formula; space group; case; measured; theory; volume [Å³/atom]
A15 Nb₃Au; -; +0.5% isotropic strain within the (110) plane; unstrained Nb3Au (Pm-3n): volume 17.73 Å³/atom (diffraction); r²SCAN+SOC; 17.8
Ga2Al5P7; Imm2; -; -; PET-OMat-S (machine-learned potential); 20.9